DFT results

RS-DDH predicts that monoclinic VAg2PO6 [C2/m] (-1% biaxial strain parallel to (100)) has a calculated band gap E_g of 3.75 eV. TM gives cubic TiMg6Se8 [Fm-3m] an enthalpy of formation of -1.25 eV atom⁻¹. As measured, CH4N2O (P-421m) at ambient pressure has an optical gap of 6.18 eV (optical data). HISS predicts that urea (CH4N2O) [P-421m] (P = 6 GPa) has a calculated band gap E_g of 7.76 eV. DFT-HSE06 gives tetragonal CuAlCo5 [I4mm] (+0.8% biaxial strain parallel to (001)) (remark: doubtful: the cell isn't fully relaxed) a magnetization M of 1.28 μB per atom. HSE06+D3(BJ) gives monoclinic C12H16CdN2O8 [C2/m] (P = 3 GPa) a calculated band gap E_g of 4.63 eV. r2SCANh predicts that orthorhombic ZnPb2CdO4 [Imm2] has a calculated E_g (direct) of 2.461 eV. DFT-r2SCAN gives tetragonal GaIn2As3 [I4/mmm] a DOS near E_F (about ±0.2 eV) of 0.518 states/eV per atom. DFT (LDA) predicts that trigonal ReLi2I6 [P-31m] (remark: not the ground state; doubtful: it includes the strain energy of another functional's geometry) has an enthalpy of formation of -0.81 eV atom⁻¹. PET-OMat-S (machine-learned potential) gives orthorhombic Cu5V [Cmmm] a softest optical mode frequency at q = 0 (negative if unstable) of 144.1 cm^-1. PET-MAD-S 1.6 (machine-learned potential) predicts that monoclinic Mo4W2Nb [C2/m] (uniaxially strained by -1.6% along [001]) has an E(ε) − E(0) of 3.252 meV per atom and a σ_uniaxial (tensile > 0) of -4.146 GPa. DFT-PBEsol gives Eu2O2S [P-3m1] an enthalpy of formation of -2.76 eV atom⁻¹. r2SCAN+D3(BJ) predicts that monoclinic ordered GaSe0.75S0.25 [Cm] (strained +2.25% in shear between [010] and [100]) has a calculated band gap E_g of 1.55 eV. HISS predicts that tetragonal NbSe2 [P42/mnm] has a DOS near E_F (about ±0.2 eV) of 0.426 states/eV per atom. MACE-MPA-0 (machine-learned potential) predicts that orthorhombic BiNa2Rb [Cmcm] has a volume per atom of 42.4 Å3/atom. PET-OMat-S (machine-learned potential) predicts that monoclinic Al3AgNi [Cm] has a softest optical mode frequency at q = 0 (negative if unstable) of 96.48 cm^-1. DFT (LDA) predicts that trigonal Ge2Te3 [P-31m] (uniaxially strained by +1% along [0001]) has a DOS near E_F (about ±0.2 eV) of 0.416 states/eV per atom.